Simulation summary

At the DFT-PBEsol level, the tantalum niobium telluride TaNbTe8 (P422, tetragonal) shows an atomic volume of 28.4 Å3/atom.
According to DFT (LDA), chalcopyrite AgInS2 (I-42d, tetragonal) has an atomic volume of 23.5 Å3/atom. When it is measured, the volume is 24.16 Å³/atom (diffraction).
At the PET-OMat-S+D3(BJ) (machine-learned potential) level, GaAl4As5 (Imm2) shows an atomic volume of 22.8 Å3/atom.
According to DFT-PBE, the hafnium zirconium nitride HfZr7N8 (C2/m, monoclinic) has an atomic volume of 12.1 Å3/atom.
At the DFT-PBEsol level, the zirconium tungsten silicide ZrWSi (P-62m, hexagonal) shows an atomic volume of 16.5 Å3/atom.
According to PET-OMat-S+D3(BJ) (machine-learned potential), Co4Sb3AsS4 (R3, rhombohedral) has an atomic volume of 15.5 Å3/atom.
At the DFT-PBE level, the tin germanide SnGe (F-43m, cubic) shows an atomic volume of 30.0 Å3/atom.
At the PET-OMat-S (machine-learned potential) level, the lead cadmium tin selenide Pb3CdSn2Se6 (Cmmm, orthorhombic) shows an atomic volume of 28.3 Å3/atom.
At the PET-OMat-S (machine-learned potential) level, Hf2Nb4C5 (C2) shows an atomic volume of 12.8 Å3/atom.
According to DFT-PBEsol, the magnesium zinc selenide MgZnSe2 (P-4m2, tetragonal) has an atomic volume of 24.2 Å3/atom.
According to SevenNet-0 (machine-learned potential), Si2CGe (I-42d, tetragonal) has an atomic volume of 14.9 Å3/atom.
According to DFT-PBE, SiC (Iba2, orthorhombic) has an atomic volume of 10.2 Å3/atom. Experimentally, SiC (51-layer polytype, R3m) has a volume of 10.34 Å³/atom (diffraction).
At the DFT-PBE level, the Ni-Ru-Al compound NiRuAl2 (P4/mmm, tetragonal) shows an atomic volume of 12.8 Å3/atom.
At the DFT-PBE level, Ru2Ni2SiGe (P3m1, trigonal) shows an atomic volume of 12.6 Å3/atom.
According to DFT-PBEsol, the hafnium titanium selenide HfTiSe4 (Pc, monoclinic) has an atomic volume of 21.3 Å3/atom.
At the DFT-PBE level, orthorhombic CsAgCl2 shows an atomic volume of 31.4 Å3/atom. When it is measured, the volume is 29.84 Å³/atom (diffraction).